Simulation summary

Task: estimate the GLLB-SC result for rock-salt MgSe (space group Fm-3m).
Answer: hole mass (harmonic mean over directions) 0.436 m_e

Task: estimate the LDA result for TiO2 (space group Fm-3m) (on the lattice of ZrO2).
Answer: hole mass (harmonic mean over directions) 0.572 m_e
As measured, unstrained TiO2 (anatase, I41/amd) has a hole mass of 0.8 m_e (298 K).

Q: What does AM05 give for BaTiO3 (space group Pm-3m) (on the lattice of BaZrO3) (remark: doubtful)?
A: The hole mass (harmonic mean over directions) is 1.255 m_e.

Q: What does LDA give for defect chalcopyrite HgGa2Se4 (space group I-4) (-1.5% uniaxial strain along [001])?
A: The hole mass (harmonic mean over directions) is 0.200 m_e.

Q: What does r2SCAN give for cubic BaCl₂ (space group Fm3̄m, No. 225) (+1.5% strain applied along the [001] axis)?
A: The hole mass (harmonic mean over directions) is 1.258 m_e.

Q: What does PBEsol give for orthorhombic Al₃Sc₄N₇ (space group Immm, No. 71) (+2.4% isotropic strain within the (001) plane)?
A: The hole mass (harmonic mean over directions) is 0.520 m_e, the energy relative to the unstrained cell is 17.71 meV/atom and the mean in-plane stress, positive in tension is 11.59 GPa.

Task: estimate the PBE result for Zn2SnSiO6 (space group R3) (+1% biaxial strain in the (0001) plane).
Answer: hole mass (harmonic mean over directions) 2.401 m_e, energy relative to the unstrained cell 2.322 meV/atom and mean in-plane stress, positive in tension 3.814 GPa

Q: What does PBEsol give for rhombohedral Zn₃BeTe₄ (space group R3m, No. 160)?
A: The hole mass (harmonic mean over directions) is 0.224 m_e.

Q: What does PBEsol give for rhombohedral Al₂LuLaO₆ (space group R32, No. 155) (+2% strain along the [0001] axis, no transverse cell relaxation) (remark: doubtful)?
A: The hole mass (harmonic mean over directions) is 1.701 m_e.

Q: What does PBE+D3(BJ) give for CuPO2H2 (space group C2/m)?
A: The hole mass (harmonic mean over directions) is 4.149 m_e.

Task: estimate the RPBE result for Al2TaNbS8 (space group C2) (-3% biaxial strain in the (001) plane) (remark: doubtful).
Answer: hole mass (harmonic mean over directions) 1.032 m_e

Q: What does PBE give for orthorhombic Ta₂O₅ (space group Cmmm, No. 65) (-1.5% isotropic strain within the (010) plane)?
A: The hole mass (harmonic mean over directions) is 2.018 m_e.

Task: estimate the PBE result for tetragonal Ca₃Ba₂As₂O₂ (space group I4/mmm, No. 139).
Answer: hole mass (harmonic mean over directions) 0.856 m_e

Q: What does PBE give for triclinic HfSnSiO₆ (space group P1, No. 1)?
A: The hole mass (harmonic mean over directions) is 3.836 m_e.

Q: What does PW91 give for cubic perovskite PbCsBr₃ (+1.6% strain applied along the [111] axis)?
A: The hole mass (harmonic mean over directions) is 0.174 m_e, the energy relative to the unstrained cell is 0.395 meV/atom and the uniaxial stress, positive in tension is 0.188 GPa.
Measurements on unstrained PbCsBr3 (Pnma) find a hole mass of 0.26 m_e (angle-resolved photoelectron spectroscopy).

Task: estimate the SCAN result for orthorhombic Ti₂SnPb₃O₉ (space group Pmm2, No. 25) (remark: doubtful).
Answer: hole mass (harmonic mean over directions) 0.565 m_e

Q: What does PBE give for monoclinic TiNaKO₃ (space group C2/c, No. 15) (+3% strain applied along the [010] axis) (remark: doubtful)?
A: The hole mass (harmonic mean over directions) is 2.666 m_e.

Q: What does PBE give for trigonal GeSi₇C₈ (space group P3m1, No. 156)?
A: The hole mass (harmonic mean over directions) is 0.638 m_e.

Task: estimate the mBJ result for rhombohedral Al₂BiScO₆ (space group R3, No. 146) (+1.6% strain applied along the [0001] axis).
Answer: hole mass (harmonic mean over directions) 1.978 m_e

Task: estimate the WC result for orthorhombic Nb₂O₅ (space group Pbam, No. 55) (+1% strain along the [010] axis, no transverse cell relaxation).
Answer: hole mass (harmonic mean over directions) 3.917 m_e

Q: What does SCAN give for tetragonal CdSnO₂ (space group P4mm, No. 99) (constrained to the SnZnO₂ lattice)?
A: The hole mass (harmonic mean over directions) is 0.699 m_e.

Q: What does PBE+D3(BJ) give for PbGeO3 (space group Cmcm)?
A: The hole mass (harmonic mean over directions) is 1.211 m_e, the shear modulus (Hill average) is 64.70 GPa, the Young's modulus (Hill average) is 162.1 GPa and the Poisson's ratio (Hill average) is 0.253.

Task: estimate the LAK result for orthorhombic Ca₃AsSb (space group Pmm2, No. 25) (-1% isotropic strain within the (001) plane) (remark: doubtful).
Answer: hole mass (harmonic mean over directions) 1.498 m_e

Task: estimate the PBEsol result for novgorodovaite (CaCH₂O₃Cl) (-2% isotropic strain within the (001) plane) (remark: doubtful).
Answer: hole mass (harmonic mean over directions) 2.352 m_e

Q: What does LDA give for cubic ScF₃ (remark: doubtful)?
A: The hole mass (harmonic mean over directions) is 3.281 m_e.

Q: What does r2SCAN give for tetragonal ZrHf₂Sr₃O₉ (space group P4/mmm, No. 123) (-1.5% isotropic strain within the (001) plane)?
A: The hole mass (harmonic mean over directions) is 1.263 m_e, the energy relative to the unstrained cell is 8.747 meV/atom and the mean in-plane stress, positive in tension is -6.691 GPa.

Q: What does r²SCAN+rVV10 give for orthorhombic ZrSiO₄ (space group P2₁2₁2, No. 18) (constrained to the GeSiO₄ lattice)?
A: The hole mass (harmonic mean over directions) is 1.172 m_e.

Q: What does PBEsol give for tetragonal HfZrO₄ (space group I4₁/a, No. 88) (remark: doubtful)?
A: The hole mass (harmonic mean over directions) is 1.601 m_e.

Q: What does r2SCAN give for rhombohedral ScNaF₄ (space group R3̄m, No. 166) (remark: doubtful)?
A: The hole mass (harmonic mean over directions) is 2.694 m_e.

Q: What does r²SCAN+rVV10 give for monoclinic Sn₅Ge₃O₈ (space group Cm, No. 8) (1.5 GPa)?
A: The hole mass (harmonic mean over directions) is 1.129 m_e.

Q: What does r²SCAN+D3(BJ) give for trigonal In₂TeSe (space group P3m1, No. 156)?
A: The hole mass (harmonic mean over directions) is 0.170 m_e.

Task: estimate the PBEsol result for monoclinic SnHfCd₄O₈ (space group P2/m, No. 10) (remark: doubtful).
Answer: hole mass (harmonic mean over directions) 1.424 m_e